Calculated properties

Q: What does GGA-PBE give for the (100) surface of FeAlF5 (iron aluminum fluoride) [Immm] (film thickness 7.2 Å)?
A: The ionization potential is 4.7 eV.

Task: estimate the GGA-PBEsol result for the (001) surface of HfZrO4 [P21] (5.2 Å film).
Answer: ionization potential 4.6 eV

As measured, GaS (P63/mmc) has an ionisation energy of 6.5 eV (ultraviolet photoemission in ultrahigh vacuum).
Q: What does HSE give for a sheet of GaS (gallium sulfide) [R-3m] (4L)?
A: The ionization potential is 6.2 eV.

Q: What does GGA-PBE give for the (111) surface of diamond-cubic Ge [Fd-3m] (H-terminated 10.0 Å slab)?
A: The ionization potential is 4.5 eV.